Computed values

monoclinic CsCdInTe3 in C2/c | PBE+D3 | volume: 40.1 Å³ per atom [experiment: volume 39.58 Å³/atom (293 K, diffraction)]
ZnTe in F-43m | BEEF-vdW | volume: 30.2 Å³ per atom [experiment: volume 28.08 Å³/atom (diffraction)]
cubic strontium dinitrate (Sr(NO3)2) in Pa-3 | BLYP | volume: 14.4 Å³ per atom [experiment: volume 13.29 Å³/atom (173 K, diffraction)]
scheelite-type barium molybdate(VI) in I41/a | PET-MAD (a learned potential that was trained on r2SCAN), at its own relaxed structure and not DFT's | volume: 16.8 Å³ per atom [experiment: volume 16.67 Å³/atom (298 K, diffraction)]
hexagonal vanadium disilicide | B3LYP | volume: 12.8 Å³ per atom [experiment: volume 12.82 Å³/atom (diffraction)]
Zn2Mo3O8 in P63mc | DFT-PBEsol | volume: 10.9 Å³ per atom [experiment: volume 11.00 Å³/atom (18 K, diffraction)]
cubic Li2Pt3B in P4332 | MS2 | volume: 12.8 Å³ per atom [experiment: volume 12.84 Å³/atom (diffraction)]
AlB2-type holmium diboride | DFT-PBE | volume: 11.9 Å³ per atom [experiment: volume 11.85 Å³/atom (diffraction)]
tetragonal iron hemiboride in I4/mcm | rVV10 | volume: 9.0 Å³ per atom [experiment: volume 9.24 Å³/atom (diffraction)]
hcp osmium | vdW-DF2 | volume: 15.3 Å³ per atom [experiment: volume 13.98 Å³/atom (diffraction)]
cubic Pd2HfIn in Fm-3m | vdW-DF3-opt2 | volume: 17.5 Å³ per atom
orthorhombic GeS2 in Fdd2 | vdW-DF3-opt2 | volume: 25.2 Å³ per atom [experiment: volume 24.82 Å³/atom (diffraction)]
orthorhombic Mn3B4 in Immm | revPBE | volume: 8.1 Å³ per atom [experiment: volume 8.24 Å³/atom (diffraction)]
EuCdGeSe4 in Ama2 | DFT-PBE | volume: 28.0 Å³ per atom
L12 TiRh3 | DFT-r2SCAN | volume: 13.9 Å³ per atom [experiment: volume 13.96 Å³/atom (diffraction)]
Heusler Co2FeGe in Fm-3m | DFT-r2SCAN | volume: 11.6 Å³ per atom